Computed values

tetragonal La4Pd2Zn2BC in I4/mmm, #139 was studied in TM, where its volume per atom equals 22.6 A^3/atom. Within PBEsol, tetragonal NbMo5Pt2 in P-4m2, #115 is found to have a volume per atom of 15.5 A^3/atom. Measurements on CsBrF6 (R-3) find a volume of 17.48 Å³/atom (diffraction). rhombohedral CsBrF6 in R-3m, #166 was studied in LDA, where its volume per atom equals 16.6 A^3/atom. Within PBEsol, triclinic Au2HPS4 in P1, #1 (under biaxial strain of +1% in the (001) plane) is found to have a volume per atom of 22.0 A^3/atom. When unstrained AgAlSe2 (I-42d) is measured, the volume is 23.83 Å³/atom (diffraction). Within PBEsol+D3(BJ), AgAlSe2 in P-4m2 (-0.75% biaxial strain in the (001) plane) is found to have a volume per atom of 23.2 A^3/atom. Within PBEsol, tetragonal KCa4Sb3 in P4/mmm, #123 is found to have a volume per atom of 38.3 A^3/atom. Within r2SCAN, rhombohedral NiRhF6 in R-3, #148 is found to have a volume per atom of 11.7 A^3/atom. tetragonal HfPd in P4/nmm, #129 was studied in r2SCAN+SOC, where its volume per atom equals 18.1 A^3/atom. Within PBEsol, SrLa3Zn2 in P4/mmm is found to have a volume per atom of 30.9 A^3/atom. orthorhombic K2OsO2Br3Cl in Fmm2, #42 was studied in PBEsol, where its volume per atom equals 25.9 A^3/atom. Within PBEsol, delafossite PdCoO2 in R-3m (+1.6% biaxial strain in the (10-10) plane) is found to have a volume per atom of 10.3 A^3/atom. monoclinic Pb9Te2Se in C2/m, #12 was studied in HSE06, where its volume per atom equals 32.4 A^3/atom. tetragonal CuTl2PSe2 in I-4m2, #119 was studied in PBEsol, where its volume per atom equals 25.8 A^3/atom. Within PBEsol, cubic NbNiSn in F-43m, #216 is found to have a volume per atom of 17.4 A^3/atom. Within vdW-DF3-opt2, tetragonal YAsV2O8 in I-4m2, #119 is found to have a volume per atom of 12.8 A^3/atom. tetragonal Mo2RuRh3Si2 in I4mm, #107 (under uniaxial strain of -0.8% in the [110] direction) was studied in PBEsol, where its volume per atom equals 13.3 A^3/atom. Within PBEsol, CsK3H4 in I4/mmm (+0.8% biaxial strain in the (001) plane) is found to have a volume per atom of 24.9 A^3/atom. zincblende BeS (under biaxial strain of +2% in the (110) plane) was studied in PBEsol, where its volume per atom equals 14.6 A^3/atom. monoclinic Ga2Al2As3Sb in C2, #5 was studied in HISS, where its volume per atom equals 24.0 A^3/atom. triclinic YLuB2 in P-1, #2 was studied in r2SCAN, where its volume per atom equals 17.5 A^3/atom. trigonal AlB2N3 in P3m1, #156 (at 3 GPa) was studied in r2SCAN0, where its volume per atom equals 7.2 A^3/atom. Within PBEsol+D3(BJ), rhombohedral Li4HgP2 in R-3m, #166 is found to have a volume per atom of 17.7 A^3/atom. Within vdW-DF2, orthorhombic Zn2Cd3SSe4 in Imm2, #44 is found to have a volume per atom of 28.6 A^3/atom. orthorhombic Ag3NbS2Se2 in Cmm2, #35 was studied in PBEsol, where its volume per atom equals 27.0 A^3/atom.